GGA-PBEsol predicts that Na2Ag3Cl5 [C2/m, no. 12] (biaxially strained by -3% in the (100) plane) has a lattice constant a of 13.29 angstrom, a unit-cell edge length b of 3.808 angstrom, a cell length c of 9.126 angstrom, a ρ of 4.462 g/cm³, a mean nearest-neighbour (NN) spacing of 2.707 angstrom and a minimum distance from Na to its nearest neighbors of 2.731 angstrom.
GGA-PBE gives TiTaNbCo9 [Amm2, no. 38] (under uniaxial strain of -4.5% in the [001] direction) a lattice constant a of 3.689 angstrom, a unit-cell edge length b of 5.120 angstrom, a cell length c of 14.71 angstrom, a ρ of 10.18 g/cm³, a mean nearest-neighbour (NN) spacing of 2.437 angstrom and a minimum distance from Ti to its nearest neighbors of 2.428 angstrom.
PBE+D3(BJ) predicts that ScB7N8 [Cm, no. 8] (under uniaxial strain of +3% in the [010] direction) has a lattice constant a of 14.59 angstrom, a unit-cell edge length b of 2.646 angstrom, a cell length c of 8.613 angstrom, a ρ of 2.519 g/cm³, a mean nearest-neighbour (NN) spacing of 1.484 angstrom and a minimum distance from B to its nearest neighbors of 1.389 angstrom.
GGA-PBEsol predicts that a free-standing 2D crystal of CaCl2 has a lattice constant a of 4.057 angstrom, a mean nearest-neighbour (NN) spacing of 2.724 angstrom, a vertical height h between the lowest and highest atoms of 2.783 angstrom, a minimum distance from Cl to its nearest neighbors of 2.724 angstrom and a maximum distance from Cl to its first-shell neighbors of 2.724 angstrom.
GGA-PBEsol gives InGaO3 [Cm, no. 8] (biaxially strained by +3.6% in the (001) plane) a lattice constant a of 12.98 angstrom, a unit-cell edge length b of 3.346 angstrom, a cell length c of 5.974 angstrom, a ρ of 6.097 g/cm³, a mean nearest-neighbour (NN) spacing of 1.950 angstrom and a minimum distance from In to its nearest neighbors of 2.008 angstrom.
GGA-PBE predicts that Li2CaSi [Fm-3m, no. 225] has a lattice constant a of 6.578 angstrom, a ρ of 1.915 g/cm³ and a mean nearest-neighbour (NN) spacing of 2.848 angstrom.
r²SCAN gives In6N5P [P3m1] (+0.8% biaxial strain in the (0001) plane) a lattice constant a of 3.662 angstrom, a cell length c of 17.80 angstrom, a ρ of 6.345 g/cm³, a mean nearest-neighbour (NN) spacing of 2.200 angstrom, a minimum distance from P to its nearest neighbors of 2.442 angstrom and a maximum distance from P to its first-shell neighbors of 2.576 angstrom.
GGA-PBE predicts that Co3Sn2S2 [R-3m] (spins ferromagnetic) has a lattice constant a of 5.386 angstrom, a cell length c of 13.18 angstrom, a ρ of 7.199 g/cm³ and a mean nearest-neighbour (NN) spacing of 2.312 angstrom. When Co3Sn2S2 (rhombohedral, R-3m) is measured, a = 5.361, c = 13.136 Å (123 K) and the density is 7.23 g/cm³ (calculated from lattice parameters).
GGA-PBE gives TiFe3Co2 [Cmmm, no. 65] (remark: doubtful) a lattice constant a of 4.004 angstrom, a unit-cell edge length b of 12.17 angstrom, a cell length c of 2.951 angstrom, a ρ of 7.698 g/cm³, a mean nearest-neighbour (NN) spacing of 2.465 angstrom and a minimum distance from Co to its nearest neighbors of 2.454 angstrom.
r²SCAN gives Na4CuPdF8 [P-1, no. 2] (biaxially strained by +0.8% in the (100) plane) a lattice constant a of 3.263 angstrom, a unit-cell edge length b of 5.794 angstrom, a cell length c of 9.368 angstrom, a ρ of 3.893 g/cm³, a mean nearest-neighbour (NN) spacing of 2.033 angstrom and a minimum distance from Na to its nearest neighbors of 2.240 angstrom.
GGA-PBE gives ZrMoN2 [R-3m] a lattice constant a of 3.198 angstrom, a cell length c of 15.04 angstrom, a ρ of 8.049 g/cm³, a mean nearest-neighbour (NN) spacing of 2.228 angstrom, a minimum distance from Zr to its nearest neighbors of 2.238 angstrom and a maximum distance from Zr to its first-shell neighbors of 2.238 angstrom.
PBE+U gives double perovskite Ca2FeMoO6 a lattice constant a of 5.479 angstrom, a unit-cell edge length b of 5.715 angstrom, a cell length c of 9.405 angstrom and a conventional unit-cell parameter β of 124.9 deg. Experimentally, Ca2FeMoO6 (P21/c) has b = 5.522 Å (295 K, powder diffraction, on the paper's own axes).
GGA-PBEsol gives Ge3Si11 [Imm2, no. 44] a lattice constant a of 3.876 angstrom, a unit-cell edge length b of 3.876 angstrom, a cell length c of 38.31 angstrom, a ρ of 3.040 g/cm³, a mean nearest-neighbour (NN) spacing of 2.367 angstrom and a minimum distance from Ge to its nearest neighbors of 2.387 angstrom.
GGA-PBE predicts that α-Cr2O3 (at p = 10 GPa) has a lattice constant a of 4.860 angstrom, a cell length c of 13.68 angstrom, a ρ of 5.411 g/cm³, a mean nearest-neighbour (NN) spacing of 1.937 angstrom, a minimum distance from O to its nearest neighbors of 1.937 angstrom and a maximum distance from O to its first-shell neighbors of 2.004 angstrom. As measured, Cr2O3 (R-3c) at ambient pressure has a = 4.961, c = 13.599 Å. As measured, Cr2O3 (corundum, R-3c) at ambient pressure has a density of 5.225 g/cm³ (298 K, X-ray density).
GGA-PBEsol gives Ta2Nb2CN3 [Cm] a lattice constant a of 13.11 angstrom, a unit-cell edge length b of 3.183 angstrom, a cell length c of 5.494 angstrom, a ρ of 9.588 g/cm³, a mean nearest-neighbour (NN) spacing of 2.000 angstrom and a conventional unit-cell parameter β of 114.6 deg.
GGA-PBEsol predicts that ScInGa2O6 [P-3m1, no. 164] has a lattice constant a of 3.311 angstrom, a cell length c of 11.88 angstrom, a ρ of 5.816 g/cm³ and a mean nearest-neighbour (NN) spacing of 1.980 angstrom.
GGA-PBE predicts that NiSiSb [Pbca] has a lattice constant a of 6.135 angstrom, a unit-cell edge length b of 6.214 angstrom and a cell length c of 10.83 angstrom.
GGA-PBE gives reidite (ZrSiO4) [I41/a] (+1% biaxial strain in the (001) plane) a lattice constant a of 4.820 angstrom, a cell length c of 10.52 angstrom, a ρ of 4.982 g/cm³, a mean nearest-neighbour (NN) spacing of 1.757 angstrom, a minimum distance from O to its nearest neighbors of 1.673 angstrom and a maximum distance from O to its first-shell neighbors of 1.673 angstrom. As measured, ZrSiO4 (scheelite-type, I41/a) has a = 4.73, c = 10.48 Å (high-pressure phase). As measured, unstrained ZrSiO4 (reidite, scheelite type, I41/a) has a density of 5.16 g/cm³.
rVV10 predicts that Sn4Ge4Se7Te [Pm, no. 6] has a lattice constant a of 9.024 angstrom, a unit-cell edge length b of 4.152 angstrom, a cell length c of 11.82 angstrom, a ρ of 5.424 g/cm³, a mean nearest-neighbour (NN) spacing of 2.718 angstrom and a conventional unit-cell parameter β of 91.87 deg.
GGA-PBE gives alpha-LiAlO2 a lattice constant a of 2.825 angstrom, a cell length c of 14.34 angstrom, a ρ of 3.314 g/cm³ and a mean nearest-neighbour (NN) spacing of 1.977 angstrom. When LiAlO2 (R-3m) is measured, a = 2.799, c = 14.18 Å (α) and the density is 3.4 g/cm³ (α, theoretical density).
GGA-PBEsol predicts that BiNbO4 [Cmmm] has a lattice constant a of 7.180 angstrom, a unit-cell edge length b of 7.270 angstrom, a cell length c of 3.221 angstrom, a ρ of 7.228 g/cm³ and a mean nearest-neighbour (NN) spacing of 2.035 angstrom. When BiNbO4 (phase not stated) is measured, the density is 7.297 g/cm³ (from XRD lattice parameters).
r²SCAN predicts that CdZn5S6 [P3m1, no. 156] (at p = 1.5 GPa) has a lattice constant a of 3.828 angstrom, a cell length c of 18.97 angstrom, a ρ of 4.355 g/cm³, a mean nearest-neighbour (NN) spacing of 2.330 angstrom, a minimum distance from S to its nearest neighbors of 2.306 angstrom and a maximum distance from S to its first-shell neighbors of 2.511 angstrom.
GGA-PBE gives ScCdInO4 [Imma] (-3% uniaxial strain along [100]) a lattice constant a of 6.279 angstrom, a unit-cell edge length b of 6.556 angstrom, a cell length c of 9.399 angstrom, a ρ of 5.771 g/cm³, a mean nearest-neighbour (NN) spacing of 2.160 angstrom and a minimum distance from In to its nearest neighbors of 2.193 angstrom.
PBE+D3(BJ) predicts that SbVAs2F2 [P-6m2, no. 187] (biaxially strained by -1.5% in the (0001) plane) has a lattice constant a of 2.954 angstrom, a cell length c of 12.85 angstrom, a ρ of 6.166 g/cm³, a mean nearest-neighbour (NN) spacing of 2.506 angstrom, a minimum distance from F to its nearest neighbors of 2.416 angstrom and a maximum distance from F to its first-shell neighbors of 2.416 angstrom.
r²SCAN predicts that Zr4HfO10 [Immm, no. 71] (at p = 12 GPa) has a lattice constant a of 3.544 angstrom, a unit-cell edge length b of 5.012 angstrom, a cell length c of 17.72 angstrom, a ρ of 7.422 g/cm³, a mean nearest-neighbour (NN) spacing of 2.167 angstrom and a minimum distance from Zr to its nearest neighbors of 2.171 angstrom.
r²SCAN gives Si2CGe [P3m1, no. 156] (under uniaxial strain of -2.4% in the [0001] direction) a lattice constant a of 3.468 angstrom, a cell length c of 5.755 angstrom, a ρ of 3.901 g/cm³, a mean nearest-neighbour (NN) spacing of 2.025 angstrom, a minimum distance from C to its nearest neighbors of 1.892 angstrom and a maximum distance from C to its first-shell neighbors of 2.067 angstrom.
GGA-PBE gives GeO2 [C2/c, no. 15] a lattice constant a of 9.246 angstrom, a unit-cell edge length b of 5.064 angstrom, a cell length c of 9.250 angstrom, a ρ of 3.499 g/cm³, a mean nearest-neighbour (NN) spacing of 1.751 angstrom and a conventional unit-cell parameter β of 113.5 deg. As measured, GeO2 (rutile structure, P42/mnm) has a density of 6.279 g/cm³ (298 K).
PBE+D3(BJ) gives Hf2ZrS6 [P-3m1, no. 164] (under uniaxial strain of +0.75% in the [1-100] direction) a lattice constant a of 3.635 angstrom, a cell length c of 17.23 angstrom, a ρ of 5.417 g/cm³, a mean nearest-neighbour (NN) spacing of 2.546 angstrom, a minimum distance from S to its nearest neighbors of 2.543 angstrom and a maximum distance from S to its first-shell neighbors of 2.559 angstrom.
GGA-PBE gives Ni9Sn2Sb [I4/mmm] a lattice constant a of 3.797 angstrom, a cell length c of 21.68 angstrom, a ρ of 9.432 g/cm³, a mean nearest-neighbour (NN) spacing of 2.613 angstrom, a minimum distance from Sn to its nearest neighbors of 2.625 angstrom and a maximum distance from Sn to its first-shell neighbors of 2.685 angstrom.
GGA-PBE gives Ge2SeTe [R-3m, no. 166] (at p = 0.5 GPa) a lattice constant a of 4.119 angstrom, a cell length c of 20.12 angstrom, a ρ of 5.928 g/cm³, a mean nearest-neighbour (NN) spacing of 2.880 angstrom, a minimum distance from Te to its nearest neighbors of 2.974 angstrom and a maximum distance from Te to its first-shell neighbors of 2.974 angstrom.
r²SCAN predicts that HfWN [P31m] (+1.6% biaxial strain in the (11-20) plane) has a lattice constant a of 5.351 angstrom, a cell length c of 5.049 angstrom, a ρ of 15.19 g/cm³, a mean nearest-neighbour (NN) spacing of 2.134 angstrom, a minimum distance from N to its nearest neighbors of 2.062 angstrom and a maximum distance from N to its first-shell neighbors of 2.257 angstrom.
GGA-PBEsol gives TaNbO5 [P21/m] (at 8 GPa) a lattice constant a of 3.855 angstrom, a unit-cell edge length b of 3.782 angstrom, a cell length c of 12.78 angstrom, a ρ of 6.304 g/cm³, a mean nearest-neighbour (NN) spacing of 1.872 angstrom and a minimum distance from Nb to its nearest neighbors of 1.794 angstrom.